Computed values

rhombohedral CsAcTeSe in R3m
functional: r2SCAN+D3(BJ)-ATM
computed bandgap: 2.37 eV

monoclinic Cd2Br5Cl in C2
functional: DSH
computed bandgap: 4.89 eV

monoclinic rubidium thorium gold selenide Rb2ThAu2Se4 in C2/m, on the lattice of Rb2ThAu2Te4
functional: HSE06
computed bandgap: 1.82 eV

rhombohedral gold bismuth sulfide AuBiS2 in R-3m, +1.5% biaxial strain in the (0001) plane, other dimensions held
functional: WC
computed bandgap: 0.58 eV

orthorhombic InHI in Immm
functional: HSE06
computed bandgap: 1.93 eV

monoclinic Al2BiAsTe4 in P2/m
functional: HSE06
computed bandgap: 0.00 eV

monoclinic lanthanum gold sulfide LaAuS2 in C2/m
functional: PBEsol
computed bandgap: 1.36 eV

rhombohedral LiYSeTe in R3m
functional: DD-RSH-CAM
computed bandgap: 1.95 eV

orthorhombic intermetallic AgPt3 in Pmmm, on the lattice of RhPt3
functional: HSE06
computed bandgap: 0.00 eV

monoclinic Sc2Te2Se in Cc
functional: DSH
computed bandgap: 1.35 eV

orthorhombic hafnium vanadium tungsten nitride HfV2WN4 in Pmm2
functional: HSE06
computed bandgap: 0.00 eV

tetragonal aluminum gallium nitride AlGaN2 in P-4m2, 2 + 2 superlattice
functional: optB88-vdW
computed bandgap: 2.92 eV

monoclinic magnesium nickel nitride Mg2NiN2 in C2/m, -1.5% biaxial strain in the (001) plane
functional: PBEsol
computed bandgap: 0.00 eV

PtS in P42/mmc
functional: HSEsol
computed bandgap: 1.60 eV
measured: band gap 0.64 eV (thermal gap)

cubic cadmium hafnium fluoride CdHfF6 in Fm-3m, at 16 GPa
functional: rSCAN
computed bandgap: 6.53 eV

monoclinic barium silver titanium fluoride BaAg2TiF8 in P2/m, +0.75% biaxial strain in the (100) plane
functional: TASK
computed bandgap: 2.49 eV

CrFePt2 in I-4m2
functional: HSE06
computed bandgap: 0.00 eV

hexagonal Ga2TeSe in P-6m2
functional: DD-r2SCANH+SOC
computed bandgap: 1.15 eV
measured: GaTe0.5Se0.5 (alloy, monoclinic, C2/m): band gap 1.8 eV (nanostructure, photoluminescence)

hexagonal intermetallic Ti3Ru2In3 in P-62m
functional: HSE06
computed bandgap: 0.00 eV

LaSc3Se4O4 in C2
functional: HSE06
computed bandgap: 0.78 eV

α-V2O5 in Pmmn, +4.5% uniaxial strain along [010]
functional: r2SCAN
remark: doubtful
computed bandgap: 2.14 eV
measured: unstrained V2O5 (Pmmn): band gap 2.34 eV

tetragonal Ga2SSe2 in I4_1md
functional: HSE06
computed bandgap: 2.82 eV

MgAl2O4 spinel in Fd-3m, -3% uniaxial strain along [111]
functional: MGGAC
computed bandgap: 6.61 eV

orthorhombic Mo4SiCN2 in Pmm2
functional: PBEsol
computed bandgap: 0.00 eV